Simulation summary

Sc2O3 [P-3m1] by PBE (remark: without LO-TO splitting) => highest zone-center phonon frequency 536 cm-1; vs expt.: Sc2O3 (Ia-3): highest zone-centre phonon 669 cm⁻¹ (powder, Raman)
ordered Mg0.25Zn0.75O [Pmm2, no. 25], (001) in-plane biaxial strain of -1.5% by PBE (remark: without LO-TO splitting) => highest zone-center phonon frequency 540 cm-1
zinc-blende AlSb, -0.8% axial strain in the [110] direction by PET-MAD-S 1.6 (machine-learned potential) (remark: without LO-TO splitting) => highest zone-center phonon frequency 307 cm-1; vs expt.: unstrained AlSb (F-43m): highest zone-centre phonon 319 cm⁻¹ (infrared reststrahlen reflectivity)
NaCl-type CdS, (001) in-plane biaxial strain of +4.5% by MACE-MPA-0 (machine-learned potential) (remark: without LO-TO splitting) => highest zone-center phonon frequency 200 cm-1; vs expt.: CdS (F-43m): highest zone-centre phonon 246 cm⁻¹ (film, 4.1 nm, 100 K, in situ resonant Raman)